Calculations on HgBr2 [Cmc21] (at 3 GPa) with r2SCAN+D3(BJ) (remark: doubtful) yield a cell length b of 6.864 Å and a relative volume variation of -16.63 %. Experimentally, HgBr2 (Cmc21) has a = 4.628, b = 6.802, c = 12.476 Å (on the paper's own axes).